Calculated properties

crystal; space group; case; method; remark; result; experimental value
AlHF4; P21/c, No. 14; -; DFT (r2SCAN); -; average volume per atom 10.6 A^3/atom; -
Co2CsCl5; P31m, No. 157; -; r²SCAN+U+rVV10; -; ΔE_f -1.36 eV atom⁻¹; -
In3Mg; Pm-3m, No. 221; -; DFT (PBE); -; total magnetic moment per atom 0.00 μ_B/atom; -
PdRb3F5; P4/mbm, No. 127; -; r²SCAN+rVV10; -; "calculated density 4.46 g/cm3; E_hull (compound itself excluded from the hull) 0 meV atom⁻¹; cohesive energy per atom 3.77 eV atom⁻¹"; -
TiMn6Sn4As2; P6/mmm; -; DFT (r2SCAN); -; "calculated density 7.08 g/cm3; cohesive energy per atom 3.46 eV atom⁻¹; D(E_F) 0.488 per eV per atom"; -
Be2NiO4; R-3m; -; r²SCAN+rVV10; -; computed electronic band gap 0.92 eV; -
Mg4Eu2KGe4; Immm, No. 71; -; DFT (r2SCAN); -; bulk modulus K 45 GPa; -
SrBa2Sb2; Pnma, No. 62; -; r²SCAN+rVV10; -; "calculated density 4.86 g/cm3; E_hull (compound itself excluded from the hull) 14 meV atom⁻¹; cohesive energy per atom 3.67 eV atom⁻¹"; -
V4Rb2O9; C2/m, No. 12; -; DFT (r2SCAN); -; "calculated density 3.48 g/cm3; E_hull (compound itself excluded from the hull) 95 meV atom⁻¹; cohesive energy per atom 5.55 eV atom⁻¹; D(E_F) 0.26 per eV per atom"; -
NaIO4; P-1; -; DFT (PBE); -; total magnetic moment per atom 0.00 μ_B/atom; -
AlSiTe3; P-31m, No. 162; -; hybrid DFT (HSE06); -; computed minimum direct band gap 1.86 eV; -
SnCaF6; R-3, No. 148; -; DFT (PBE); -; "calculated density 2.94 g/cm3; E_hull (compound itself excluded from the hull) -124 meV atom⁻¹; cohesive energy per atom 4.57 eV atom⁻¹"; -
CrSbSe3; Pnma; -; DFT (r2SCAN); -; CBM spin splitting 0.37 eV; -
Pb2SrP2; P63/mmc, No. 194; -; r²SCAN+rVV10; -; total magnetic moment per atom 0.00 μ_B/atom; -
Cs2P4S11; C2, No. 5; -; r²SCAN+rVV10; -; ΔE_f -0.59 eV atom⁻¹; -
Rb2O; P42/mnm; no spin; DFT (PBE); -; "calculated density 3.25 g/cm3; cohesive energy per atom 2.44 eV atom⁻¹"; Rb2O (Fm-3m): density = 4 g/cm³, cohesive energy = 177.8 kcal/mol (atomization energy per formula unit)
SrN6; I41/amd, No. 141; -; DFT (r2SCAN); -; computed minimum direct band gap 4.27 eV; -
Rb4MnF6; P4/mmm; -; r²SCAN+U; -; "max. atomic moment 4.20 μB; magnetization 0.00 T; ferromagnetic stabilization energy relative to the lowest competing magnetic order -29 meV per magnetic atom"; -
AlPt5Sb; P4/mmm, No. 123; -; DFT (r2SCAN); -; "calculated density 16.30 g/cm3; E_hull (compound itself excluded from the hull) 114 meV atom⁻¹; cohesive energy per atom 5.39 eV atom⁻¹; D(E_F) 0.16 per eV per atom"; -
SrRh3Ga2; P6/mmm; -; anisotropic Eliashberg theory in PBEsol; -; T_c obtained by solving the anisotropic Eliashberg equations 4.8 K; -
Mo2UB6; Immm, No. 71; -; DFT (r2SCAN); -; total magnetic moment per atom 0.00 μ_B/atom; -
K2Si4S9; P1, No. 1; -; hybrid DFT (HSE06); -; computed minimum direct band gap 3.64 eV; -
AlLiRb2F6; P63mc, No. 186; -; r²SCAN+rVV10; -; "calculated density 4.00 g/cm3; E_hull (compound itself excluded from the hull) 7 meV atom⁻¹; cohesive energy per atom 4.74 eV atom⁻¹"; -
VSr2SiO6; Fm-3m, No. 225; -; DFT (r2SCAN); the magnetic order is undecided; "max. atomic moment 0.77 μB; magnetization 0.11 T; abs(P(E_F)) 100 %; ferromagnetic stabilization energy relative to the lowest competing magnetic order 0.0 meV per magnetic atom"; -
WCu2O4; Fmm2, No. 42; -; DFT (r2SCAN); -; r2SCAN-calculated ε_inf 7.55; -
YZnGa; P63mc; -; DFT (r2SCAN); -; average volume per atom 19.9 A^3/atom; -
Sc3SbI6; Cm; -; rev-vdW-DF2; -; ΔE_f -1.16 eV atom⁻¹; -
CuHS; P213, No. 198; -; HSEsol; -; average volume per atom 16.4 A^3/atom; -
NaIrS2; R-3m; -; r²SCAN+rVV10; -; "calculated density 6.66 g/cm3; E_hull (compound itself excluded from the hull) 15 meV atom⁻¹; cohesive energy per atom 4.55 eV atom⁻¹"; -
ordered Na0.5Li0.5BaF3; R-3, No. 148; -; DFT (PBEsol); -; ΔE_f -3.42 eV atom⁻¹; -
ZrBr; P-6m2, No. 187; -; DFT (PBE); -; average volume per atom 28.2 A^3/atom; ZrBr (R-3m): volume = 24.86 Å³/atom (diffraction)
MnNaK2F6; I4/mmm, No. 139; -; DFT (r2SCAN); -; ΔE_f -3.04 eV atom⁻¹; -